Simulation summary

| formula | symmetry | system | functional | remark | result | lab value |
|---|---|---|---|---|---|---|
| SnPb3O4 | #107 | under biaxial strain of -1.2% in the (001) plane | rev-vdW-DF2 | - | mean electron effective mass 0.33 electron masses | - |
| HfSSe | #156 | at 0.5 GPa | PBE+D3(BJ) | without LO-TO splitting | highest zone-center phonon frequency 306 cm⁻¹ | - |
| Sc2YN3 | C2/m | - | DFT (PBEsol) | - | density 4.988 g/cm³; mean distance to the nearest neighbour 2.250 Å; lattice constant a 14.23 Å; lattice constant b 3.254 Å; lattice constant c 6.523 Å; β of the conventional cell 103.3 ° | - |
| Mn2AlSn2 | Cmce | - | DFT (PBE) | - | net magnetic moment 0.9 μB per atom | - |
| corundum-type Mg4Ta2O9 | #165 | (11-20) in-plane biaxial strain of +2.4%, no out-of-plane cell relaxation | DFT (PBEsol) | doubtful | hole mass (harmonic mean over directions) 1.243 m_e | - |
| Cs2AgTaS4 | Fddd | +1.5% uniaxial strain along [100] | PET-OMAD-S (machine-learned potential) | - | volume 32 Å³ per atom | unstrained Cs2AgTaS4 (Fddd): volume = 32.40 Å³/atom (diffraction) |
| CdFeF5 | #14 | - | r2SCAN meta-GGA | - | net magnetic moment 0.0 μB per atom | - |
| Cu3Au-type Pt3Cd | - | - | LAK | doubtful | mean Fermi velocity 4.115 10⁵ m/s | - |
| MnFe2Co | #44 | - | r2SCAN meta-GGA | - | theoretical band gap 0.0 eV | - |
| Sc6Fe2Sn | #71 | - | DFT (PBE) | - | volume 21 Å³ per atom | - |
| Li3Ag3Sn2 | #160 | uniaxially strained by +1% along [1-100] | rSCAN | - | density of states within about 0.2 eV of the Fermi level 0.245 states/eV per atom | - |
| C15 ScCo2 | - | - | PET-OMat-S (machine-learned potential) | - | longitudinal speed of sound in a polycrystal 5.260 km/s; transverse speed of sound in a polycrystal 2.716 km/s; elastic Debye temperature 379.2 K | Debye temperature = 457 K (MgCu2 type, calorimetric, extrapolated to 0 K) |
| Pb2HfTiO6 | P4mm | +0.8% biaxial strain in the (001) plane | MACE-MPA-0 (machine-learned potential) | - | volume 14 Å³ per atom | - |
| TaNb3P4 | C2/m | - | MACE-MPA-0 (machine-learned potential) | - | formation energy -0.6 eV per atom | - |
| MoCoAl10 | R-3 | - | WC | - | density of states within about 0.4 eV of the Fermi level 0.483 states/eV per atom | - |
| NiPtCuAl | F-43m | - | EAM (force field) | - | shear modulus (Hill average) 30.65 GPa; Young's modulus (Hill average) 86.11 GPa; elastic constant C11 158.8 GPa; elastic constant C12 146.8 GPa; elastic constant C44 75.68 GPa; Poisson's ratio (Hill average) 0.405 | - |